Calculated properties

GaSe2 in P-1
functional: r2SCAN meta-GGA
electronic permittivity: 6.67

CaHf(BO3)2 in R-3, #148
functional: PBE0
electronic permittivity: 3.05
lowest optical vibration at Γ: 158 cm⁻¹
highest vibration at Γ, with the longitudinal shift: 1420 cm⁻¹

ScSbTe3 in Pnma, #62
functional: r2SCAN meta-GGA
electronic permittivity: 12.83

CsTlO2 in P63/mmc
functional: r2SCANh
electronic permittivity: 4.82
lowest optical vibration at Γ: 34 cm⁻¹
highest vibration at Γ, with the longitudinal shift: 428 cm⁻¹

PrHfF7 in P21
functional: r2SCAN0
electronic permittivity: 2.05
lowest optical vibration at Γ: 39 cm⁻¹
highest vibration at Γ, with the longitudinal shift: 652 cm⁻¹

Li2ZnSiSe4 in I-4, #82
functional: r2SCANh
electronic permittivity: 4.87
lowest optical vibration at Γ: 72 cm⁻¹
highest vibration at Γ, with the longitudinal shift: 448 cm⁻¹

calcium manganese selenide (Ca4MnSe5) in I-4, #82
functional: HSE06, on the structure from r2SCAN+rVV10
electronic permittivity: 3.86

rhombohedral LaAlO3 in R-3c, #167
functional: HSE06 hybrid DFT
electronic permittivity: 4.17
lowest optical vibration at Γ: 43 cm⁻¹
highest vibration at Γ, with the longitudinal shift: 771 cm⁻¹
observed: electronic permittivity = 4.51 (perovskite, single crystal, FTIR reflectivity with factorized TO-LO fit)

ordered Mg0.2Zn0.8Te in P3m1, #156
functional: HSEsol
electronic permittivity: 6.84
lowest optical vibration at Γ: 16 cm⁻¹
highest vibration at Γ, with the longitudinal shift: 303 cm⁻¹

sodium iron molybdenum oxide (NaFe2Mo3O12) in P-1, #2
functional: HSE06, on the structure from r2SCAN+U
electronic permittivity: 3.73

ZnInGaO4 in R3m
functional: r2SCAN meta-GGA
electronic permittivity: 4.09
lowest optical vibration at Γ: 90 cm⁻¹
highest vibration at Γ, with the longitudinal shift: 660 cm⁻¹
mean frequency of the polar vibrations: 309 cm⁻¹
observed: ZnInGaO4 (phase not stated): electronic permittivity = 3.6

Mg4Fe3GaO4(BO3)4 in Pm, #6
functional: HSE06, on the structure from r2SCAN+U
electronic permittivity: 3.50

Ba3Ge2As4 in P2_1/c, #14
functional: r2SCAN meta-GGA
electronic permittivity: 10.23

Ca3Zn3Te2O12 in Ia-3d
functional: r2SCANh
electronic permittivity: 3.44
lowest optical vibration at Γ: 85 cm⁻¹
highest vibration at Γ, with the longitudinal shift: 781 cm⁻¹

gadolinium indium oxide (Gd3InO6) in R-3, #148
functional: HSE06, on the structure from r2SCAN
electronic permittivity: 3.75

lithium calcium gallium nitride (LiCaGaN2) in P2_1/c, #14
functional: r2SCANh
electronic permittivity: 5.16
lowest optical vibration at Γ: 124 cm⁻¹
highest vibration at Γ, with the longitudinal shift: 701 cm⁻¹